DFT results

Crystal & Space group & Case & Method & Ionization energy [eV] & expt. \\
\hline
InGaSb2 & I-42d & (110) surface, ending in Sb over InGa, from the bulk band edges & DFT-HSE06 & 4.8 & - \\
Ba2Yb(BO3)2Cl & P21/m & (10-1) surface, ending in Ba (out of BaO) over O, O (out of BaO) and B, from the bulk band edges & DFT-r2SCAN & 4.0 & - \\
triclinic C₃₀H₂₈CuN₈O₆S₂(010) slab & P1̄ & terminated by 2 H over 2 C, from the bulk band edges & r2SCAN+rVV10 & 5.8 & - \\
monoclinic SrGe₂O₅(100) slab & C2/c & terminated by O over O and SrGe₂O, from the bulk band edges & DFT-r2SCAN & 6.9 & - \\
triclinic Ag₃Hf₂F₁₄(110) slab & P1̄ & terminated by F over Ag, from the bulk band edges & DFT-r2SCAN & 8.3 & - \\
rhombohedral CrSiTe₃(0001) slab & R3̄ & terminated by 3 Te over Si, from the bulk band edges & DFT-HSE06 & 5.4 & - \\
C8H16FeN4Na2O4S2 & P21/c & (100) surface, ending in H0.5O0.5 (out of HON) over 0.5 H (out of 2 H), half a plane of Na, 1.5 H (out of 2 H), H0.5O0.5N (out of HON) and H, from the bulk band edges & DFT-HSE06 & 6.1 & - \\
triclinic C₂₀H₂₆O₁₆Zn₂(100) slab & P1̄ & terminated by Zn over O, from the bulk band edges & DFT-HSE06 & 6.8 & - \\
C13H13AgN4O3S & P-1 & (-111) surface, ending in half a plane of H over CH, from the bulk band edges & DFT-HSE06 & 6.1 & - \\
orthorhombic Ag₂Zr(SeO₃)₂F₂(010) slab & Cmce & terminated by AgO over Se, from the bulk band edges & DFT-HSE06 & 5.8 & - \\
orthorhombic C₈H₁₂CoN₂O₄S(100) slab & Pmc2₁ & terminated by O over CoSO₂, from the bulk band edges & r2SCAN+rVV10 & 6.8 & - \\
monoclinic Ba₂Mn₂As₂O(001) slab & C2/m & terminated by Ba over As, from the bulk band edges & DFT-HSE06 & 3.4 & - \\
α-Ba₂ZrF₈(001) slab & - & terminated by F over 2 F, from the bulk band edges & DFT-r2SCAN & 8.2 & - \\
Aurivillius-phase Bi₂W₂O₉(310) slab & Pbcn & terminated by O (out of 3 O) over O, W, Bi, O, 2 O, 2 O (out of 3 O) and O, from the bulk band edges & DFT-r2SCAN & 7.7 & - \\
monoclinic Sb₂Se₃(010) slab & P2₁/c & terminated by Se over Se and 2 Sb, from the bulk band edges & r2SCAN+rVV10 & 5.3 & Sb2Se3 (orthorhombic, Pbnm setting, Pnma): ionisation energy 5.13 eV ((100) face, XPS valence band edge and secondary electron cut-off) \\
Rb2V3O8 & P4bm & (100) surface, ending in O over Rb, from the bulk band edges & DFT-HSE06 & 6.1 & - \\
BaAu2O4 & I41/a & (001) surface, ending in half a plane of O over 2 Au, from the bulk band edges & DFT-r2SCAN & 6.7 & - \\
cubic BiIrSe(210) slab & P2₁3 & terminated by a half layer of Ir over Bi₂Se₂, from the bulk band edges & DFT-r2SCAN & 4.8 & - \\
ScVPt2Sn2 & Pmn21 & (011) surface, ending in Sn over ScPtSn, from the bulk band edges & DFT-r2SCAN & 4.2 & - \\
triclinic Bi₄(P₂Se₆)₃(1̄11) slab & P1̄ & terminated by 6 Se over Se, from the bulk band edges & DFT-HSE06 & 6.2 & - \\
monoclinic LaSe₂(100) slab & P2₁/c & terminated by Se over La, from the bulk band edges & r2SCAN+rVV10 & 5.3 & - \\
orthorhombic ordered PbZr₀.₄Ti₀.₆O₃(100) slab & Pmm2 & terminated by Pb₅O₅ over Zr₂Ti₃O₁₀, from the bulk band edges & DFT-r2SCAN & 5.0 & - \\
rhombohedral La₂OSeF₂(0001) slab & R3̄m & terminated by F over F and La, from the bulk band edges & DFT-HSE06 & 5.4 & - \\
triclinic C₂₆H₂₂Bi₂Br₆S₄(010) slab & P1̄ & terminated by H over H, C, H, H, CHS, 2 C (out of C₂Br) and C, from the bulk band edges & DFT-HSE06 & 5.4 & - \\
monoclinic Cu₃GaAl₂Se₆(001) slab & C2 & terminated by CuAlSe₂ over CuAlSe₂ and CuAlSe₂, from the bulk band edges & DFT-HSE06 & 5.9 & - \\
monoclinic ordered ZnTe₀.₅Se₀.₅(301̄) slab & Cm & terminated by Zn₂TeSe (out of Zn₃Te₂Se₂) over Zn, from the bulk band edges & DFT-HSE06 & 5.8 & - \\
cubic RbNiF₃(210) slab & - & terminated by 0.5 F (out of NiF₂) over RbF₀.₅ (out of RbF) and NiF₂, from the bulk band edges & DFT-HSE06 & 7.6 & - \\
hexagonal Ba₂CrNbO₆(112̄2) slab & P6₃/mmc & terminated by O (out of BaO₃) over a half layer of BaO, O, Nb, BaO₂ (out of BaO₃), Cr, BaO₃, Cr, BaO₃, Nb, O, BaO, O, Nb, BaO₃ and Cr, from the bulk band edges & r2SCAN+U & 4.7 & - \\
ZrVO4 & P2/c & (11-1) surface, ending in O over 2 O, from the bulk band edges & r2SCAN+U & 6.0 & - \\
monoclinic CsMgCl₃·6H₂O(001) slab & C2/c & terminated by a half layer of CsCl₂ over H, from the bulk band edges & DFT-r2SCAN & 6.9 & - \\
La2CuO4 & Cmce & (110) surface, ending in half a plane of Cu over La, from the bulk band edges & DFT-r2SCAN & 3.4 & - \\
trigonal ordered CuIn₀.₅Ga₀.₅O₂(011̄1) slab & P3̄m1 & terminated by a half layer of Ga over O, from the bulk band edges & DFT-HSE06 & 5.0 & - \\